1T-HfS2 in P-3m1, +1.5% uniaxial strain along [11-20] by rev-vdW-DF2 => strain energy per atom 1.960 meV/atom, stress along the uniaxial loading direction (positive for tension) 1.949 GPa
Mn2CSb in P63/mmc by HSE06 hybrid DFT => DOS near E_F (about ±0.2 eV) 0.358 states/eV per atom, spin polarisation of the electronic states near the Fermi level 23.11 %, maximum site-projected spin moment 4.003 μ_B
AlCdN3Si in P2_1, ε_biax = +1.5% in the (100) plane by HSEsol (remark: without LO-TO splitting) => maximum zone-center phonon frequency (no LO-TO splitting) 909 cm⁻¹
YZn5 in F-43m by DFT (PBEsol) => DOS near E_F (about ±0.2 eV) 0.378 states/eV per atom
Hf2VW in Fm-3m by DFT-LDA => DOS near E_F (about ±0.2 eV) 1.694 states/eV per atom, ⟨v_F⟩ 3.795 10⁵ m/s, spin polarisation of the electronic states near the Fermi level -9.60 %, maximum site-projected spin moment 1.202 μ_B
CoInPdSc in F-43m by r2SCAN meta-GGA => mean atomic volume 17 Å³ per atom
ordered Ir2Ge0.5Si0.5 in P4mm by PET-OMat-S (machine-learned potential) (remark: without LO-TO splitting) => maximum zone-center phonon frequency (no LO-TO splitting) 468 cm⁻¹
BaZnO2 in Cmcm by PET-OMat-S (machine-learned potential) => mean atomic volume 16 Å³ per atom; vs experiment: BaZnO2 (P3121): volume 17.00 Å³/atom (diffraction)
GaIr2Ni in P4/mmm by PET-OMat-S (machine-learned potential) => elastic tensor component C44 141.9 GPa, Hill-averaged Poisson ratio 0.348, polycrystalline longitudinal elastic wave velocity v_l 4.623 km s⁻¹, polycrystalline transverse sound velocity 2.232 km s⁻¹, θ_D from elastic constants 314.4 K
ordered CdS0.25Se0.5Te0.25 in P2/m by DFT (PBEsol) => mean atomic volume 23 Å³ per atom
F6VZn in P312, in the ZnNbF6 lattice by r2SCAN meta-GGA => magnetization M 0.1 μB/atom
ordered AlP0.6Sb0.4 in R3m by r2SCAN meta-GGA => mean atomic volume 24 Å³ per atom